DFT results

r²SCAN+rVV10 run on Cl6HgPb2 in P-1 finished: volume = 25.7 Å³/atom
DFT-r2SCAN run on technetium trioxide (TcO3) in Pmmm finished: volume = 13.6 Å³/atom
DFT-r2SCAN run on YMnFe in Imma finished: volume = 18.4 Å³/atom
HSEsol run on Au2Cl6FrK in P1 finished: volume = 30.8 Å³/atom
r²SCAN+rVV10 run on AgCrSe2 in R3m finished: volume = 20.8 Å³/atom [expt.: volume = 20.74 Å³/atom (300 K, diffraction)]
DFT-r2SCAN run on Co3Rh in Pm-3m finished: volume = 11.9 Å³/atom
DFT-r2SCAN run on CdNi4Y in F-43m finished: volume = 14.1 Å³/atom
DFT-r2SCAN run on Ca2(OH)4·3H2O in C2 finished: volume = 9.2 Å³/atom
DFT-r2SCAN run on LaBiCu2S4 in Pc finished: volume = 20.4 Å³/atom
r²SCAN+D4 run on LuBiTe3 in P3m1 finished: volume = 34.5 Å³/atom
DFT-r2SCAN run on LaCOB (Ca4LaO(BO3)3) in Cm finished: volume = 12.9 Å³/atom [expt.: volume = 13.01 Å³/atom (diffraction)]
r²SCAN+rVV10 run on alpha-titanium nitride iodide finished: volume = 20.8 Å³/atom [expt.: volume = 20.68 Å³/atom (diffraction)]